* monoclinic TcNiSb2O6 [#15]: r2SCAN+U (remark: the magnetic order is undecided) max. atomic moment 1.71 μ_B, saturation magnetisation μ_0M_s 0.00 T, energy by which FM order is favored over the best competing order -25 meV per magnetic atom
* orthorhombic Sc4Th [#65]: DFT-r2SCAN G-modulus 37 GPa, Young's modulus E 91 GPa
* alamosite (lead metasilicate): r2SCAN0 calculated Eg^dir 5.20 eV, crystallographic density Dx 6.35 g/cm³, formation energy ΔEcp relative to the most competing phases -20 meV atom⁻¹ [lab value: density 6.49 g/cm³ (monoclinic, 293 K)]
* rhombohedral CrZnF6 [#148]: r2SCAN+U max. atomic moment 1.65 μ_B, saturation magnetisation μ_0M_s 0.24 T, energy by which FM order is favored over the best competing order 1 meV per magnetic atom
* orthorhombic Tb2SrO4 [#62]: Boltzmann equation in the hybrid HSE06 wave-like tunneling fraction of κL at 300 K from the Boltzmann transport equation with HSE06 13.00 %, anisotropy factor κ_lat(max)/κ_lat(min) at T = 300 K from the BTE with the HSE06 hybrid functional 2.64, lowest directional lattice thermal conductivity at 300 K from the Boltzmann transport equation with HSE06 2.21 W/(m·K), mean frequency-normalised phonon linewidth at 300 K from HSE06 Boltzmann transport 3.30 %, average lattice thermal conductivity at 300 K from the Boltzmann transport equation (HSE06) 3.45 W/(m·K), directionally averaged HSE06 κL at 300 K with 20 nm grains 1.94 W/(m·K)
* hexagonal Sr3BO3P [#194]: DFT-HSE06 calculated Eg 2.9 eV
* ErCl3 [P63/mmc], (10-10) surface: r2SCAN+rVV10 surface formation energy 0.1 J m⁻²
* orthorhombic In3Pt2Sc3 [#63]: DFT-r2SCAN width of the photon-energy range with indefinite permittivity 0.00 eV, metric chroma (C*) 9, L* 77, CIE a* 1, b* (yellowness/blueness) 9, minimum plasma energy over polarizations 2.90 eV
* monoclinic Ge3Te4 [#12]: HSEsol ΔEf 0.0 eV/atom
* tetragonal Ga2Te5 (digallium pentatelluride) [#87]: DFT-HSE06 calculated Eg^dir 1.56 eV [lab value: Ga2Te5 (I4/m): smallest direct gap 1.36 eV (film, optical absorption corrected for scattering)]
* monoclinic BiSe2 (bismuth diselenide) [#12], (0 0 1) facet: r2SCAN+rVV10 surface formation energy 0.3 J m⁻²
* Ag2CuAsO4 [P1]: DFT-HSE06 cell volume per atom 14 Å³ per atom
* trigonal Al8Zr3Y [#156], spin-orbit: if heavy: r2SCAN with the coupling to phonons Sommerfeld coefficient γ (r2SCAN, SOC-corrected where applicable) 13.59 mJ/(mol K²)
* rhombohedral Li7SbO6 [#146]: DFT-HSE06 calculated Eg^dir 5.74 eV, calculated Eg (with SOC) 5.68 eV
* tetragonal AuRhLaGe2 [#129]: anisotropic Eliashberg theory in r2SCAN anisotropic Migdal–Eliashberg critical temperature Tc calculated with r²SCAN 2.2 K
* hexagonal MoZrN2 [#194], temperature: 300, grain: 20: r2SCAN+rVV10 (remark: without scattering by electrons; metallic, and in good metals electrons carry most of the heat; the lattice part leaves out scattering by electrons, so may be too high) largest eigenvalue of κ_lat (r2SCAN, phonon BTE, T = 300 K) 33.00 W/(m·K), isotropic average of the lattice thermal conductivity tensor at 300 K without isotopic disorder (phonon Boltzmann equation, r2SCAN meta-GGA) 33.06 W/(m·K), lattice thermal conductivity along the a axis at 300 K from the Boltzmann transport equation with r2SCAN 33.00 W/(m·K), r2SCAN lattice thermal conductivity κL in the b direction at 300 K from the phonon Boltzmann equation 33.00 W/(m·K), lattice thermal conductivity κL in the c direction at 300 K from the phonon BTE with the r2SCAN functional 13.41 W/(m·K)
* Sr3LaNb3O12 [R3]: r2SCAN+rVV10 cell volume per atom 13 Å³ per atom
* rhombohedral InNi2PbO6 [#146]: DFT-r2SCAN G-modulus 62 GPa, Young's modulus E 166 GPa
* tetragonal ordered MgSe0.5S0.5 [#115], temperature: 300, mass of: Se, mass: 32.1: Boltzmann equation in r2SCAN, with Se's mass set to 32.1 share of κ_lat due to interband phonon tunnelling at 300 K (r2SCAN, Boltzmann equation, mass substitution on one element) 0.33 %, four-phonon scattering fraction for heat-carrying modes at 300 K from the Boltzmann transport equation with r2SCAN and an altered atomic mass for one element 12.1 %, mean free path above which phonons carry half of the heat at 300 K (Boltzmann transport equation, r²SCAN, altered mass for one element) 66.7 nm, BTE-calculated LTC along the a axis at 300 K using r2SCAN with one element assigned a different mass 32.99 W/(m·K), phonon thermal conductivity along the b axis at T = 300 K from r²SCAN Boltzmann transport calculations with the mass of one atomic species modified 32.99 W/(m·K), c-axis lattice thermal conductivity at 300 K from the Boltzmann transport equation in r2SCAN with the atomic mass of one element altered 29.84 W/(m·K)
* orthorhombic Au2BaGeSe4 [#23], temperature: 300: DFT-HSE06 lattice thermal conductivity along the c axis at 300 K (BTE, HSE06) 0.60 W/(m·K)
* Sr3Si2As4 [C2/c]: r2SCAN+rVV10 cell volume per atom 27 Å³ per atom [lab value: volume 26.78 Å³/atom (diffraction)]
* MnRhAl2 [I4/mmm], double counting: fixed, bands: r2scan, kelvin: 600, wavelength: 5000: r2SCAN+DMFT at 600 K with a fixed double counting, paramagnetic, from the conductivity under 0.5 eV DMFT plasma frequency from the optical conductivity below 0.5 eV 3.79 eV
* monoclinic ordered CuInTe0.5S1.5(1 1 0) slab [#5]: DFT-r2SCAN surface formation energy 0.4 J m⁻²
* hexagonal AlNb3C2 [#194]: phonons alone in r2SCAN, at 300 K electron MFP at 300 K from r²SCAN 6.3 nm